{"compound": "gold indium tin antimonide Au2In2SnSb", "space_group": "P-4m2, No. 115", "method": "SCAN", "calculated band-gap energy [eV]": 0.00}
{"compound": "Ca2Si2AsP2Cl3", "space_group": "Cm", "system": "on the lattice of Ca2Si2AsP2Br3", "method": "r2SCANh", "remark": "doubtful: the step to a band edge, which was taken from another method's bands, may not hold here", "calculated band-gap energy [eV]": 0.77}
{"compound": "intermetallic AlTaCo6", "space_group": "P4/mmm, No. 123", "method": "DFT-LDA", "density [g/cm^3]": 10.76, "average nearest-neighbor distance [angstrom]": 2.449, "a [angstrom]": 3.544, "unit-cell parameter c [angstrom]": 6.902, "⟨dNN⟩ (Al site, 12-fold coordination) [angstrom]": 2.455}
{"compound": "intermetallic Ni2Cu3Al3", "space_group": "C2/m, No. 12", "system": "-1.5% biaxial strain parallel to (010)", "method": "EAM (force field)", "V/N [Å³/atom]": 13.1}
{"compound": "Ti7NbN8", "space_group": "C2/m", "system": "+2% uniaxial strain along [100], other dimensions held", "method": "DFT (PBEsol)", "electronic density of states near the Fermi level (within about 0.4 eV) [states/eV per atom]": 0.427, "energy difference ΔE with respect to the unstrained lattice [meV per atom]": 5.944, "applied uniaxial stress (σ > 0 for tension) [GPa]": 9.917}
{"compound": "InNbO4 (indium niobate)", "space_group": "Cmmm, No. 65", "method": "DFT (PBE)", "lowest zone-center optical phonon frequency (negative if imaginary) [cm^-1]": -114.6}
{"compound": "Pb4Nb2O9", "space_group": "P-3m1", "system": "at 4 GPa", "method": "r2SCAN meta-GGA", "harmonic mean of the directional hole effective masses [m₀]": 1.637}
{"compound": "defect chalcopyrite zinc thiogallate", "system": "-2% biaxial strain parallel to (001)", "method": "SCAN", "average electron effective mass [m₀]": 0.25}
{"compound": "BN (boron nitride)", "system": "isolated sheet, in-plane εxx = εyy = +3%", "method": "DFT-LDA", "energy difference ΔE with respect to the unstrained lattice [meV per atom]": 51.04, "average in-plane stress σ2D (+ tensile, − compressive) [N/m]": 9.494}
{"compound": "ZrNbTi2Si4", "space_group": "Pmmm", "system": "at 2.5 GPa", "method": "DFT (PBEsol)", "electronic density of states near the Fermi level (within about 0.2 eV) [states/eV per atom]": 0.551}
{"compound": "GeSi5C6", "space_group": "P3m1", "method": "DFT (PBE)", "E_f [eV atom⁻¹]": -0.15}
{"compound": "CdSeSnTe", "space_group": "R3m, No. 160", "method": "DFT-LDA", "E_f [eV atom⁻¹]": -0.32}
{"compound": "titanium cadmium aluminum carbide Ti4CdAlC2", "space_group": "P-6m2, No. 187", "system": "+0.8% biaxial strain parallel to (10-10)", "method": "AM05", "electronic density of states near the Fermi level (within about 0.2 eV) [states/eV per atom]": 0.512}
{"compound": "intermetallic AgAl", "space_group": "Pm, No. 6", "system": "(001) in-plane biaxial strain of +3%, no out-of-plane cell relaxation", "method": "DFT (PBEsol)", "calculated band-gap energy [eV]": 0.00}
{"compound": "BaPbTiSnO6", "space_group": "Ama2", "method": "SevenNet-l3i5 (machine-learned potential)", "GH [GPa]": 31.28, "Young's modulus (Voigt–Reuss–Hill average) [GPa]": 77.49, "maximum phonon frequency at Γ (simulation cell) [cm^-1]": 777.1, "total-energy difference E − E(ordered Imm2) [meV per atom]": 1.573, "νH": 0.239, "longitudinal sound velocity vl (polycrystalline) [km s⁻¹]": 3.762}
{"compound": "3C-silicon carbide", "system": "uniaxial strain ε = -0.5% along [001]", "method": "PBE+D3(BJ)", "remark": "without LO-TO splitting", "ω_max(Γ) [cm^-1]": 798, "expt.": "unstrained SiC (3C (zinc blende), F-43m): highest zone-centre phonon 797.5 cm⁻¹ (292 K, FTIR reflectance)"}
{"compound": "ClCuINa", "space_group": "R3m, No. 160", "system": "pressurized to 2 GPa", "method": "DFT (PBE)", "static relative permittivity": 8.2}
{"compound": "C2NbSi", "space_group": "P3m1, No. 156", "method": "PET-MAD-S 1.6 (machine-learned potential)", "GH [GPa]": 103.2, "Young's modulus (Voigt–Reuss–Hill average) [GPa]": 263.8, "C11 [GPa]": 351.1, "C12 [GPa]": 90.32, "C13 [GPa]": 126.0, "C33 [GPa]": 409.8}
{"compound": "cubic perovskite potassium magnesium trifluoride", "method": "GW (G0W0 from PBE)", "calculated band-gap energy [eV]": 11.04}
{"compound": "HfTa", "space_group": "P4/mmm", "method": "DFT (PBEsol)", "V/N [Å³/atom]": 19.6}
{"compound": "mercury platinum arsenide HgPtAs", "space_group": "P4/nmm, No. 129", "system": "pressurized to 1.5 GPa", "method": "r2SCAN meta-GGA", "V/N [Å³/atom]": 18.7}
{"compound": "Al6As3PSb2", "space_group": "Pmm2, No. 25", "system": "uniaxial strain ε = -1.2% along [010]", "method": "DFT-LDA", "longest Al bond length in the first coordination shell [angstrom]": 2.604, "⟨ε⊥⟩ [%]": 0.323}
{"compound": "Cs2AgBiSb2", "space_group": "P-4m2", "method": "PET-MAD-S 1.6 (machine-learned potential)", "E_f [eV atom⁻¹]": -0.36}
{"compound": "Ba2Hf2I3P3", "space_group": "P-6m2, No. 187", "method": "PET-MAD-S 1.6 (machine-learned potential)", "E_f [eV atom⁻¹]": -1.15}
{"compound": "Al2NP", "space_group": "P3m1, No. 156", "method": "PET-OMat-S (machine-learned potential)", "remark": "without LO-TO splitting", "ω_max(Γ) [cm^-1]": 626}
{"compound": "F2MnO2Sb", "space_group": "C2/c, No. 15", "method": "r2SCAN meta-GGA", "largest local spin magnetic moment μ_spin [μ_B]": 3.790}
{"compound": "potassium lanthanum zirconium oxide KLaZr2O6", "space_group": "P4/mmm, No. 123", "system": "pressurized to 5 GPa", "method": "DFT (PBEsol)", "calculated direct gap Eg,dir [eV]": 3.187}
{"compound": "titanium tantalum oxide TiTaO4", "space_group": "Cmmm, No. 65", "method": "DFT (PBEsol)", "magnetization M [Bohr magnetons per atom]": 0.09}
{"compound": "niobium molybdenum selenide NbMo2Se4", "space_group": "C2/m, No. 12", "system": "uniaxial strain ε = +2% along [001]", "method": "SevenNet-l3i5 (machine-learned potential)", "V/N [Å³/atom]": 20.2}
{"compound": "TiO2 (titania)", "space_group": "I4/m, No. 87", "method": "DFT (PBEsol)", "V/N [Å³/atom]": 11.8, "expt.": "TiO2 (P42/mnm): volume 10.41 Å³/atom (diffraction)"}
{"compound": "Mg2CdZnTe4", "space_group": "Cm", "method": "PBEsol+D3(BJ)", "V/N [Å³/atom]": 31.5}
{"compound": "PtBi (platinum monobismuthide)", "space_group": "P6_3/mmc, No. 194", "system": "at the lattice parameters of PtSn", "method": "LAK", "calculated band-gap energy [eV]": 0.00, "expt.": "unstrained PtBi (B8_1, P63/mmc): band gap 0 eV (a metal, no gap)"}